Calculated properties

Cu2ZnTiS2Se2 (Fmm2) by r2SCAN -> volume 20.3 Å³/atom
SrIrNiB2 (I-4m2) by HSE06 -> lowest optical phonon at the zone centre (negative if imaginary) 104.9 cm⁻¹
W$_{2}$RuNi intermetallic (Pmm2), +1% uniaxial strain along [001] by PET-OMat-S (machine-learned potential) -> lowest optical phonon at the zone centre (negative if imaginary) 56.14 cm⁻¹
HfPtSi (Pnma) by LDA -> volume 15.5 Å³/atom; vs experiment: volume 15.91 Å³/atom (diffraction)
strontium gold copper silicide SrAuCuSi$_{2}$ (I$\bar{4}$m2), +1.6% uniaxial strain along [001], other dimensions held by PBEsol -> lowest optical phonon at the zone centre (negative if imaginary) 73.74 cm⁻¹
CuInTeS (Cc) by LDA -> calculated band gap 0.19 eV
AlBNP (P3m1) by PBEsol -> calculated smallest direct gap 1.257 eV
MoPd3 (R-3m) by r2SCAN -> lowest optical phonon at the zone centre (negative if imaginary) 69.48 cm⁻¹
Ti$_{2}$Rh$_{2}$AsP (P$\bar{4}$m2) by HSE06 -> calculated smallest direct gap 1.627 eV
Ba2Au (I4/mmm) by HSE06 -> lowest optical phonon at the zone centre (negative if imaginary) 48.66 cm⁻¹
strontium copper telluride SrCu$_{2}$Te$_{2}$ (I4/mmm), -2.4% uniaxial strain along [100] by HSE06 -> calculated smallest direct gap 0.994 eV, energy relative to the unstrained cell 4.049 meV/atom, uniaxial stress, positive in tension -2.210 GPa
InGa$_{3}$P$_{3}$Sb (P3m1) by PET-OMat-S (machine-learned potential) -> lowest optical phonon at the zone centre (negative if imaginary) 36.16 cm⁻¹
Al$_{2}$PSb (Pmc2$_{1}$), +2.4% uniaxial strain along [001], other dimensions held by LDA -> calculated smallest direct gap 0.760 eV
Cs$_{2}$SeF$_{2}$Br$_{4}$ (I4/mmm) by LDA (remark: doubtful) -> hole mass (harmonic mean over directions) 0.823 m_e
B$_{4}$NP$_{2}$As (R3m) by PET-OMat-S (machine-learned potential) (remark: without LO-TO splitting) -> highest zone-center phonon frequency 953 cm-1
Ba2ScSbO6 (Fm-3m) by r2SCANh+SOC -> calculated band gap 5.12 eV; vs experiment: band gap 4.2 eV (powder, diffuse reflectance)
RuPt2AuAl2 (P-4m2) by r2SCAN+SOC -> density of states within about 0.2 eV of the Fermi level 0.622 states/eV per atom
hafnium tantalum silicide HfTaSi (P4/nmm) by PET-OMat-S (machine-learned potential) -> volume 17.9 Å³/atom
indium niobium oxide InNbO$_{4}$ (Cmcm) by HSE06 -> calculated band gap 4.94 eV
Ag$_{2}$Pb$_{2}$BrCl$_{5}$ (Cm) by r2SCAN (remark: doubtful) -> hole mass (harmonic mean over directions) 1.163 m_e
SrPt3Si2 (P6/mmm) by PET-MAD-S 1.6 (machine-learned potential) (remark: without LO-TO splitting) -> highest zone-center phonon frequency 362 cm-1
PtCu$_{2}$Sn$_{2}$ intermetallic (P$\bar{6}$m2) by LDA -> density of states within about 0.2 eV of the Fermi level 0.307 states/eV per atom
CdZnGe$_{2}$Sb$_{4}$ (I$\bar{4}$) by SevenNet-l3i5 (machine-learned potential) -> shear modulus (Hill average) 10.78 GPa, Young's modulus (Hill average) 29.40 GPa, elastic constant C11 47.77 GPa, elastic constant C12 31.87 GPa, elastic constant C13 30.11 GPa, elastic constant C33 45.55 GPa
BaMgGa$_{3}$ intermetallic (I$\bar{4}$m2) by MACE-MPA-0 (machine-learned potential) -> volume 24.4 Å³/atom